magnetite (Fe3O4) (Fd-3m): theory against experiment

Resistivity at 300 K. Calculations give 294 μΩ cm with phonons alone in PBEsol, with the spins held in order, at 300 K. Experiment gives 4000 μΩ cm (inverse spinel, 298 K, conductivity, approximate) and 5200 μΩ cm (magnetite, 298 K).

Transverse speed of sound. Calculations give 3.24 km/s with AM05, 3.23 km/s with PBE, 3.34 km/s with BLYP, 3.16 km/s with RPBE, 3.19 km/s with revPBE, 3.22 km/s with vdW-DF2, 3.06 km/s with LDA, 3.2 km/s with BEEF-vdW, 3.21 km/s with rVV10 and 3.2 km/s with PBEsol. In the lab it is 3407 m/s, or 3.407 km/s (magnetite, inverse spinel, single crystal, isotropic average from single-crystal constants, GHz ultrasonic interferometry).

Volume. Calculations give 11.24 Å³/atom with PET-OMat-S (machine-learned potential), 9.54 Å³/atom with LDA, 10.63 Å³/atom with PBE0, 10.8 Å³/atom with revPBE, 11.07 Å³/atom with PBE+U, 10.29 Å³/atom with optB86b-vdW, 10.19 Å³/atom with vdW-DF-cx, 10.09 Å³/atom with PBEsol, 10.35 Å³/atom with HSEsol, 10.53 Å³/atom with PBE, 10.64 Å³/atom with HSE06, 10.41 Å³/atom with r²SCAN, 10.78 Å³/atom with BEEF-vdW and 10.42 Å³/atom with optB88-vdW. Experiment gives 10.56 Å³/atom (diffraction), 10.58 Å³/atom (293 K, diffraction) and 10.53 Å³/atom (8 K, diffraction).